{"formula": "Na2BaSrAs2", "sg": "P-4m2", "xc": "HISS", "mean electron mass [m_e]": 0.21}
{"formula": "TaAgZnIn", "sg": "P4mm", "xc": "DFT (r2SCAN)", "density of states within about 0.2 eV of the Fermi level [states/eV per atom]": 0.286, "mean Fermi velocity [10⁵ m/s]": 6.091}
{"formula": "hafnon (hafnium(IV) silicate)", "xc": "DFT (r2SCAN)", "lowest optical phonon at the zone centre (negative if imaginary) [cm⁻¹]": 147.0, "mean lattice thermal conductivity at 300 K [W/(m K)]": 20.07, "lattice thermal conductivity across the c axis at 300 K [W/(m K)]": 19.26, "lattice thermal conductivity along the c axis at 300 K [W/(m K)]": 21.69, "mean lattice thermal conductivity at 300 K with a single isotope of each element [W/(m K)]": 20.21, "observed": "thermal conductivity = 11 W/(m K) (polycrystal, 295 K), thermal conductivity = 13.3 W/(m K) (polycrystal, 97.6% dense, 303 K, laser flash and hot disk)"}
{"formula": "Pd2AuZn3", "sg": "P4/mmm", "case": "+1.5% biaxial strain in the (001) plane", "xc": "optB86b-vdW", "volume [Å³/atom]": 15}
{"formula": "orthorhombic PtAl", "sg": "Pmma", "case": "on the lattice of CoPt", "xc": "HISS", "calculated band gap [eV]": 0.0, "observed": "unstrained PtAl (P213): band gap = 0 eV (a metal, no gap)"}
{"formula": "Ti4Pt", "sg": "R-3m", "xc": "DFT (PBEsol)", "elastic constant C33 [GPa]": 267.5, "elastic constant C44 [GPa]": 66.11, "Drude plasma energy (mean over directions) [eV]": 3.672, "Drude plasma energy (in the basal plane) [eV]": 3.720, "resistivity times mean free path, ρλ (mean over directions) [10⁻¹⁶ Ω m²]": 9.865, "resistivity times mean free path, ρλ (in the basal plane) [10⁻¹⁶ Ω m²]": 9.419}
{"formula": "trigonal Al2LaCaSi2", "sg": "P-3m1", "xc": "DFT (PBEsol)", "bulk modulus [GPa]": 68}
{"formula": "cubic AgCa2Sb", "sg": "Fm-3m", "xc": "PET-MAD-S 1.6+D3(BJ) (machine-learned potential)", "volume [Å³/atom]": 26}